Computed values

| crystal | symmetry | system | functional | remark | result | expt. |
|---|---|---|---|---|---|---|
| trigonal C8Nb3Si5 | P3m1 | - | PET-OMAD-S (machine-learned potential) | - | C44 39.61 GPa; Hill-averaged Poisson ratio 0.332 | - |
| orthorhombic Sn2SrTe3(110) surface | Pmc2_1 | 4.0 Å thick film | DFT-r2SCAN | - | calculated energy gap 1.51 eV | - |
| orthorhombic C2TiV2 | Immm | - | optB86b-vdW | - | density of states within about 0.2 eV of the Fermi energy 0.407 states/eV per atom | - |
| orthorhombic vanadium pentoxide (V2O5) | Fdd2 | neutral O vacancy (site 3 of 3), 28-atom supercell, O-rich conditions | DFT-PBEsol | - | E_form 2.57 eV | - |
| Ti5MoZn4 | P4/mmm | neutral Mo-on-Ti antisite (site 3 of 3), 40-atom cell, from the pure elements | DFT-r2SCAN | - | E_form 0.37 eV | - |
| orthorhombic RhTi3(001) surface | Cmcm | 17.5 Å thick film | PET-OMAD-S (machine-learned potential) | - | E_surf 2.00 J m⁻² | - |
| rhombohedral AlGa3P2Sb2 | R3m | Zn substituting for Ga (site 1 of 3), on 1 of 12 sublattice sites | DFT-r2SCAN | - | substitutional energy 0.13 eV | - |
| Ta4MoSi3C8 | P3m1 | neutral C vacancy (site 4 of 8), 48-atom cell, from the pure elements | r²SCAN+SOC | - | E_form 1.02 eV | - |
| monoclinic As2GaIn3N2 | Cm | neutral H at an interstitial site, pure-element reservoirs, 48-atom supercell | PBEsol+D3(BJ) | doubtful: it includes the strain energy of another functional's geometry | E_form -0.20 eV | - |
| tetragonal KNbO4Rb2 | I-42m | neutral K-on-Rb antisite defect, 40-site supercell | DFT-r2SCAN | - | calculated width of the largest electronic gap close to E_F 3.743 eV; calculated ε(lowest unoccupied) − ε(highest occupied) 3.743 eV | - |
| GaAl4AsSb4 | Imm2 | (100) surface, 6.4 Å film | HSEsol | - | calculated energy gap 0.60 eV | - |
| orthorhombic HfNiP | Pnma | neutral Ni vacancy, pure-element reservoirs, 24-atom supercell | PET-OMat-S (machine-learned potential) | - | E_form 1.11 eV | - |
| orthorhombic AlAu2Pd3(010) surface | Cmmm | 6.2 Å thick film | DFT (LDA) | - | workfunction 5.24 eV | - |
| tetragonal Ag8In(100) surface | I4/mmm | 4.3 Å thick film | DFT-r2SCAN | doubtful | density of states within about 0.2 eV of the Fermi energy 0.229 states/eV per atom | - |
| rhombohedral MoNi2Si3(11-20) surface | R3m | 7.5 Å thick film | DFT-PBEsol | - | workfunction 4.75 eV | - |
| CaMnIrGe2 | I-4m2 | (100) surface, 8.0 Å film | r²SCAN+rVV10 | - | E_surf 1.57 J m⁻² | - |
| Sn2Ge4SeTe5 | Pm | neutral Te vacancy (site 5 of 5), 48-atom cell, from the pure elements | SCAN+rVV10 | doubtful: it includes the strain energy of another functional's geometry | E_form 1.64 eV | - |
| monoclinic Cr2NbSSe5 | Cm | - | DFT-HSE06 | - | maximum atom-resolved spin moment 3.081 Bohr magnetons | - |
| monoclinic Al2As3In(010) surface | Cc | 12.3 Å thick film | DFT-HSE06 | - | E_vac − E_CBM 3.88 eV | - |
| orthorhombic magnesium germanium nitride | Pna2_1 | - | DFT-r2SCAN | - | calculated width of the largest electronic gap close to E_F 3.325 eV; calculated ε(lowest unoccupied) − ε(highest occupied) 3.325 eV | MgGeN2 (Pna21): band gap 4.28 eV (film, optical transmittance) |
| tetragonal LaPt2SiZn(100) surface | P4/nmm | 6.3 Å thick film | vdW-DF2 | doubtful: it includes the strain energy of another functional's geometry | E_surf 0.78 J m⁻² | - |
| rhombohedral Bi2SSe2 | R3m | nanosheet, 3-layer-thick film | MACE-MPA-0+D3(BJ) (machine-learned potential) | - | cleavage energy 0.35 J m⁻² | - |
| tetragonal SbTeU | P4/nmm | neutral U vacancy, 24-site supercell | DFT-HSE06 | - | density of states within about 0.4 eV of the Fermi energy 0.371 states/eV per atom; spin polarisation near the Fermi level 40.32 %; maximum atom-resolved spin moment 2.601 Bohr magnetons | - |
| orthorhombic BaCaO6Ti2 | Pmm2 | - | DFT-PBEsol | - | hole effective mass m_h* harmonically averaged over directions 1.236 mₑ | - |
| orthorhombic AlGa2Sb3(100) surface | Cmc2_1 | 6.5 Å thick film | TASK | - | calculated energy gap 1.34 eV | - |
| Mg2Sc6N | Fm-3m | - | DFT-PBEsol | - | average volume per atom 20.6 Å³/atom | - |
| monoclinic CN3Nb2Ti2 | C2/m | - | DFT-r2SCAN | - | average volume per atom 10.3 Å³/atom | - |
| tetragonal ordered Zr0.5Ti0.5O2(110) surface | I4_1md | 9.4 Å thick film | DFT-HSE06 | - | calculated min. direct gap 4.703 eV | bulk Zr0.5Ti0.5O2 (alloy, Pbcn): band gap 3.65 eV (diffuse reflectance at room temperature) |
| orthorhombic Au5Ta | Amm2 | Hf substituting for Ta, on 1 of 6 sublattice sites | DFT (LDA) | doubtful: it includes the strain energy of another functional's geometry | substitutional energy -1.33 eV | - |
| rhombohedral LaSe5Y4 | R-3m | - | DFT-PBEsol | - | calculated energy gap 0.00 eV | - |
| CoRhF6 | R-3 | (11-20) surface, 5.0 Å film | DFT-HSE06 | - | calculated energy gap 2.40 eV | - |
| tetragonal uranium nitride chloride (UNCl) | P4/nmm | (100) face, 15.3 Å thick film | DFT-r2SCAN | - | magnetic moment 0.67 μB/atom | - |